Computed values

Calculations on the (11-20) surface of AlBN2 (space group P3m1) (4.3 Å film) with PBE yield a calculated smallest direct gap of 2.007 eV.
With PBE, we obtain for the (010) facet of gamma-AlH3 (11.0 Å thick) a calculated smallest direct gap of 2.968 eV. In the lab, bulk AlH3 (R-3c) shows an optical gap of 3.72 eV (powder, UV-vis diffuse reflectance absorption edge).
With WC, we obtain for the (100) facet of rutile GeO2 (space group P4_2/mnm, no. 136) (11.2 Å thick) a calculated smallest direct gap of 1.697 eV. When bulk GeO2 (rutile, P42/mnm) is measured, the band gap is 4.68 eV.
With revTPSS, we obtain for tetragonal InAl2PAs2 (space group I-4m2, no. 119) a calculated smallest direct gap of 1.393 eV.
With HSEsol, we obtain for a two-dimensional crystal of Ge4H (Br substituted for the outermost H atoms) a calculated smallest direct gap of 0.848 eV.
With HSE06@PBE, we obtain for the (11-20) facet of trigonal CaCd2As2 (space group P-3m1, no. 164) (4.5 Å thick) a calculated smallest direct gap of 1.580 eV.
With HSE06@PBE, we obtain for the (010) facet of monoclinic PtPdSe2S2 (space group P2_1/c, no. 14) (5.6 Å thick) a calculated smallest direct gap of 0.863 eV.
With HSE06@PBE, we obtain for the (11-20) facet of rhombohedral ordered Ga0.5Al0.5N (space group R-3m, no. 166) (8.9 Å thick) a calculated smallest direct gap of 1.445 eV.
With HSE06@PBE, we obtain for a two-dimensional crystal of monoclinic SbPO4 (space group P2_1/m, no. 11) (2-layer-thick film) a calculated smallest direct gap of 5.667 eV.
Calculations on the (010) facet of marcasite-type OsP2 (11.8 Å thick) with r2SCAN yield a calculated smallest direct gap of 0.775 eV.
Calculations on the (100) facet of tetragonal Tl2AlInSe4 (space group I-42m, no. 121) (8.0 Å thick) with HSE06@PBE yield a calculated smallest direct gap of 1.721 eV.
Calculations on the (11-20) facet of trigonal Ga2AlAs3 (space group P3m1, no. 156) (6.0 Å thick) with PBEsol yield a calculated smallest direct gap of 0.522 eV.
With HSE06+D3(BJ), we obtain for the (010) facet of monoclinic Bi3SbSeTe5 (space group Cm, no. 8) (8.6 Å thick) a calculated smallest direct gap of 1.587 eV.
Calculations on a two-dimensional crystal of α-TiNI (space group Pmmn, no. 59) (2-layer-thick film) with SCAN (remark: doubtful: the gap is so narrow that the bands may be crossed or inverted) yield a calculated smallest direct gap of 0.029 eV.
With HSE03, we obtain for monoclinic AlTaO4 (space group C2/m, no. 12) a calculated smallest direct gap of 5.849 eV.
Calculations on the (10-10) facet of wurtzite ZnS (space group P6_3mc, no. 186) (9.8 Å thick) with HSE06@PBE yield a calculated smallest direct gap of 3.509 eV. Measurements on bulk ZnS (2H, P63mc) find a band gap of 3.91 eV (2 K, gap at Gamma).